Compound & Symmetry & Case & Functional & Remark & Calculated direct band gap [eV] & lab value \\
\hline
orthorhombic Ga$_3$AlSb$_3$As & Amm2 & +2.4% equibiaxial strain in (001), other strain components zero & r2SCAN & doubtful: the gap is so narrow that the bands may be crossed or inverted & 0.055 & - \\
rutile TiO2 & P42/mnm & +1.5% uniaxial strain along [001], other dimensions held & PBEsol & - & 1.831 & unstrained TiO2 (rutile, P42/mnm): smallest direct gap 3.2 eV \\
perovskite CaTiO$_3$ & Pnma & ε_[001] = -0.5%, uniaxial & AM05 & - & 2.417 & unstrained CaTiO3 (orthorhombic perovskite, Pnma): smallest direct gap 3.5 eV (Gamma-Gamma, approximate) \\
monoclinic CdZnW$_2$O$_8$ & P2 & - & HSE06@PBE & - & 4.736 & - \\
cubic Mg$_4$Al$_6$O$_{12}$S & I$\bar{4}$3m & lattice fixed to that of Cd$_4$Al$_6$O$_{12}$S & PBE0@PBE & - & 5.014 & - \\
orthorhombic ScPb$_2$NbO$_6$ & Amm2 & - & HSE06 & - & 3.888 & ScPb2NbO6 (alloy, Pm-3m): band gap 3.2 eV (optical absorption edge) \\
InTe & - & two-dimensional crystal, lattice fixed to that of InSe & HSE06@PBE & - & 2.516 & - \\
trigonal InGa$_5$Al$_2$Se$_8$ & P3m1 & +3% biaxial strain parallel to (0001) & HSE06@PBE & - & 0.909 & - \\